First-principles data

1. Ta2VS6 in C2/m: r²SCAN+rVV10 orbital-resolved DOS at EF for Ta 5d (eV⁻¹ per Ta atom) 0.28, orbital-resolved DOS at EF for V 3d (eV⁻¹ per V atom) 1.37, orbital-resolved DOS at EF for S 3p (eV⁻¹ per S atom) 0.090
2. C₁₅H₁₀Cl₂O in #2: DFT-HSE06 computed E_gap 2.96 eV
3. Sc₅NbGa₆ in #12: DFT-r2SCAN C46 9.9 GPa
4. Tl₂PbSiO₄ in #31: r²SCAN + SOC SOC-induced valence-band spin splitting 0.00 meV, spin splitting of the conduction band 22 meV
5. BaCr(AsO₄)₂ in #12: r²SCAN+U C11 99.5 GPa, C12 48.2 GPa, C13 26.1 GPa, C22 202 GPa, C23 51.0 GPa, C33 109 GPa
6. K5AgSb2 in R-3m: r²SCAN+rVV10 shifted to the HSE06 gap ordinary index no at 589 nm (E ⊥ c) 2.88, c-axis refractive index at 589 nm 4.58
7. MgMn₂O₄ in #74: r²SCAN+U C44 79.0 GPa, C55 87.3 GPa, C66 40.1 GPa
8. Au₂PtIn in #119: DFT-r2SCAN mean interband ε″ (800–2500 nm) 23
9. KEu2Si4O10F in P21/c: DFT-r2SCAN volume per atom 14.4 Å³/atom [lab value: volume 14.60 Å³/atom (diffraction)]
10. MgZr₂Ni₉ in #123: DFT-r2SCAN magnetic moment at the Zr site -0.04 Bohr magnetons
11. MnPt₆Ga in #123: DFT-r2SCAN computed E_gap 0.00 eV
12. Tl₂CoBr₄ in #11: r²SCAN+U+rVV10 B0 17 GPa
13. C₁₀H₁₆Ag₂I₄N₄ in #2: r²SCAN+rVV10 hole effective mass mh* at 19° from the b* axis 1.2 m₀, mh* (19° from a) 7.1 m₀
14. DyNi(SO₄)(OH)₃ in #62: r²SCAN+U S 3p electron count per atom (filled states) 1.2, sulfur 3p band centre (filled states only, valence band top at zero) -7.22 eV, O 2p electron count per atom (filled states) 5.0, oxygen 2p band centre (filled states only, valence band top at zero) -3.65 eV
15. YRuRhSn in #216: DFT-r2SCAN Bader volume averaged over Y sites 13.0 Å3, Bader volume averaged over Ru sites 19.9 Å3, Bader volume averaged over Rh sites 19.8 Å3, Bader volume averaged over Sn sites 18.3 Å3
16. YScPd₂Sb₂ in #6: DFT-r2SCAN Y 4d electron count per atom (filled states) 2.1, yttrium 4d band centre (filled states only, valence band top at zero) -2.99 eV, Sc 3d electron count per atom (filled states) 1.8, scandium 3d band centre (filled states only, valence band top at zero) -2.52 eV, Pd 4d electron count per atom (filled states) 9.3, palladium 4d band centre (filled states only, valence band top at zero) -3.99 eV
17. Pu2Br4F in R-3m: r²SCAN+U magnetic moment at the Pu site 4.70 Bohr magnetons
18. Ag₂MnSiS₄ in #121: DFT-r2SCAN ab-plane hole mass 1.5 m₀, hole effective mass along [001] 6.7 m₀
19. MgAu₅Ge in #123: DFT-r2SCAN absorption cross section per particle volume (C_abs/V) for a small sphere immersed in water, 400 to 700 nm 25 μm²/μm³, absorption cross section per particle volume (C_abs/V) for a small sphere immersed in water, 700 to 1350 nm 2.6 μm²/μm³
20. C₂₀H₈F₁₀O₄ in #2: r²SCAN+rVV10 minimum C–H interatomic distance 1.08 Å, minimum C–O interatomic distance 1.22 Å, minimum C–F interatomic distance 1.33 Å, first-neighbor distance r(C–C) 1.35 Å
21. SrSnSiO₅ in #15: DFT-r2SCAN me* at 2° from c 0.41 m₀, conduction-band effective mass along b 0.45 m₀, conduction-band effective mass 2° off the bc-plane normal 0.48 m₀
22. K₃AgS₂ in #167: r²SCAN + SOC r²SCAN bandgap including SOC 2.77 eV
23. Na₂HfGe₂O₇ in #2: DFT-r2SCAN energy above the ground-state hull 0.0 meV atom⁻¹, atomization energy per atom 5.42 eV/atom, density 5.00 g cm⁻³, energy of formation including the spin-orbit interaction -2.402 eV/atom
24. Sc4HfCo5 in P4/mmm: DFT-r2SCAN magnetic moment per atom 0.17 μB per atom
25. Hf₂Cu₂Ga₃ in #12: DFT-r2SCAN formation energy -0.37 eV/atom
26. BaInBrCl₂ in #11: r²SCAN+rVV10 shifted to the HSE06 gap direct absorption onset at α = 1 μm⁻¹ 4.03 eV, computed absorption onset energy minus bandgap 0.02 eV, direct absorption onset at α = 10 μm⁻¹ 4.10 eV, linear absorption coefficient (direct transitions, 589 nm) 0.00 per μm, ideal PCE at 0.5 μm absorber thickness (direct transitions only) 0.0 %
27. Ba₂Ga₆O₁₁ in #58: DFT-HSE06 computed E_gap 4.54 eV
28. Rh₂ZrSn in #59: DFT-r2SCAN N(EF) including spin-orbit coupling 0.50 per eV per atom
29. Ca2LaAgTe4 in P2/m: r²SCAN+rVV10 formation energy -1.49 eV/atom
30. BaWF5 in C2/c: r²SCAN+U shifted to the HSE06 gap index of refraction for b-polarized light (589 nm) 1.52, index of refraction at 589 nm for light polarized 3° from the c-axis 1.52, principal refractive index at 589 nm (axis close to the bc-plane normal) 1.53
31. Na2YScTe4 in P2/m: r²SCAN+rVV10 formation energy -1.49 eV/atom
32. KCe₂Br₆ in #12: r²SCAN+U Br 4p electron count per atom (filled states) 5.5, bromine 4p band centre (filled states only, valence band top at zero) -5.28 eV